First-principles data

At the HSE06@PBE level, ordered Ge1.5Si1.5N4 (Pm) (-3% (001) biaxial strain) shows a computed Eg^dir of 4.683 eV.
At the GGA-PBEsol level, Ba2S6TiV (P-3m1) ((0001)-plane biaxial strain: +2%, cell clamped out of plane) shows a largest on-site spin moment of 0.261 Bohr magnetons.
At the GGA-PBE level, BaNb3O6 (R3m) shows an E_f of -2.11 eV per atom.
At the GGA-PBEsol level, HfN6Zr5 (Pmmm) (sheared by +5.4% between the [010] and [100] axes) shows an average DOS within approximately ±0.4 eV of the Fermi level of 0.310 states/eV per atom, a strain energy per atom of 13.70 meV per atom and a shearing stress (τ) of 6.779 GPa.
According to PET-MAD-S 1.6 (machine-learned potential), NaLiB2F8 (Amm2) (remark: without LO-TO splitting) has a top zone-centre optical mode of 1084 cm^-1.
Experimentally, CsSnCl1.5Br1.5 (alloy, Pm-3m) has a band gap of 2.26 eV (diffuse reflectance). At the HSE06@PBE level, ordered CsSnCl1.5Br1.5 (P-4m2) shows a computed Eg^dir of 1.436 eV.
At the rVV10 level, NiO (Fm-3m) (remark: not the ground state) shows a magnetic moment per atom of 0.92 μB/atom.
According to GGA-PBEsol, Al2GaN4Y (I4/mmm) has an E_f of -0.93 eV per atom.
At the HSE06@PBE level, AlB3N4 (Pm) (+2% [100] uniaxial strain, lateral dimensions fixed) shows a computed band gap of 4.33 eV.
According to GGA-PBE, Ir2PdPtSi4 (Pm) has a ρ_calc of 11.19 g/cc, a mean nearest-neighbor separation of 2.415 angstrom, a lattice constant a of 5.475 angstrom, a length of lattice vector b of 3.554 angstrom, a c lattice constant of 6.090 angstrom and a cell angle beta (conventional cell) of 90.12 deg.
At the SevenNet-l3i5 (machine-learned potential) level, ordered ZnSn0.5Ge0.5O3 (R3) shows an elastic constant C44 of 71.92 GPa.
As measured, LaOBiS2 (P4/nmm) has a band gap of 1.1 eV (layered BiS2-type, ceramic, 300 K, ultraviolet photoemission). At the r2SCAN+rVV10 level, LaOBiS2 (P4/nmm) shows a computed Eg^dir of 1.093 eV.
According to GGA-PBEsol, AsBrCaTi (Pmm2) has an average DOS within approximately ±0.2 eV of the Fermi level of 0.893 states/eV per atom, a mean Fermi velocity ⟨vF⟩ of 2.644 10⁵ m/s, a near-EF spin polarization of 71.18 % and a largest on-site spin moment of 1.336 Bohr magnetons.
According to GGA-PBEsol, MnSe2 (Pa-3) ((001)-plane biaxial strain: +3%, cell clamped out of plane) (remark: not the ground state; doubtful) has a strain energy per atom of 28.05 meV per atom.
At the GGA-PBEsol level, ordered Na0.4Li0.6F (I4/mmm) (-1.5% (001) biaxial strain) shows a computed Eg^dir of 7.056 eV.
According to GGA-PBEsol, ordered PbGe0.5Si0.5O4 (Cmm2) has an atomic volume of 11.1 Å^3/atom.
According to PET-MAD-S 1.6 (machine-learned potential), BrF2NSc2 (P-6m2) has a lowest q = 0 optical phonon frequency ν_opt (minus sign if imaginary) of -225.8 cm^-1.
At the PET-OMAD-S+D3(BJ) (machine-learned potential) level, Bi2STe2 (R3m) shows an E_f of -0.29 eV per atom.
According to PET-MAD-S 1.6+D3(BJ) (machine-learned potential), Al6As3PSb2 (Pmm2) has an atomic volume of 24.2 Å^3/atom.
In the lab, unstrained LaAlO3 (cubic, Pm-3m) shows a = 3.792 Å (cubic cell). In the lab, unstrained LaAlO3 (rhombohedral perovskite, R-3c) shows a density of 6.51 g/cm³. According to GGA-PBE, cubic LaAlO3 (Pm-3m) (-2% biaxial strain in the (111) plane) has a lattice constant a of 3.782 angstrom, a ρ_calc of 6.571 g/cc, a mean nearest-neighbor separation of 2.042 angstrom, a minimum first-shell coordination distance d_min of La of 2.647 angstrom, a longest center-to-vertex distance in the La coordination polyhedron of 2.701 angstrom and an εzz (z normal to the (111) plane) of 1.007 %.
At the GGA-PBE level, ordered ReS0.5Se1.5 (P3m1) shows an average DOS within approximately ±0.4 eV of the Fermi level of 0.699 states/eV per atom.
According to GGA-PBE, In2GaAl3P2N4 (P1) (+3.6% biaxial strain in the (001) plane) has a longest center-to-vertex distance in the Ga coordination polyhedron of 2.322 angstrom and an εzz (z normal to the (001) plane) of -2.232 %.
At the vdW-DF-cx level, ordered In0.5Al0.5P (R3m) (+2% (0001) biaxial strain) shows a me* of 0.11 mₑ.
At the rigid-ion Morse (force field) level, CuFeO6Zr2 (R3) (remark: without LO-TO splitting) shows a top zone-centre optical mode of 826 cm^-1.
At the PET-OMat-S (machine-learned potential) level, Hf3N8Si3 (R3) (remark: without LO-TO splitting) shows a top zone-centre optical mode of 900 cm^-1.
According to DFT-LDA, Ba2FeNbO6 (P4/mmm) (+3% (001) biaxial strain) (remark: not the ground state) has an average DOS within approximately ±0.2 eV of the Fermi level of 0.310 states/eV per atom, a near-EF spin polarization of -34.62 % and a largest on-site spin moment of 3.136 Bohr magnetons.
At the MACE-MPA-0 (machine-learned potential) level, Ir2Mn5Mo (Amm2) (-1.6% (010) biaxial strain) shows an atomic volume of 12.5 Å^3/atom.
At the MACE-MPA-0 (machine-learned potential) level, CoNiCuAl3 (P3m1) shows a G_Hill of 64.59 GPa, an E_Hill of 171.3 GPa, an elastic constant C11 of 280.2 GPa, an elastic constant C12 of 120.6 GPa, an elastic constant C13 of 91.22 GPa and an elastic constant C33 of 309.7 GPa.
According to revPBE, ordered Sn0.5Ge0.5Te (R-3m) has a computed band gap of 0.31 eV.
As measured, MnO2 (P42/mnm) has a volume of 9.26 Å³/atom (diffraction). According to GGA-PBEsol, MnO2 (Pa-3) (no spin) has an atomic volume of 8.0 Å^3/atom.
When AsK3 (P63/mmc) is measured, the volume is 36.99 Å³/atom (diffraction). According to optB88-vdW, AsK3 (Fm-3m) has an atomic volume of 32.5 Å^3/atom.
In the lab, Mn (I-43m) shows a volume of 12.20 Å³/atom (diffraction). According to GGA-PBE, Mn (Fm-3m) has an atomic volume of 10.7 Å^3/atom.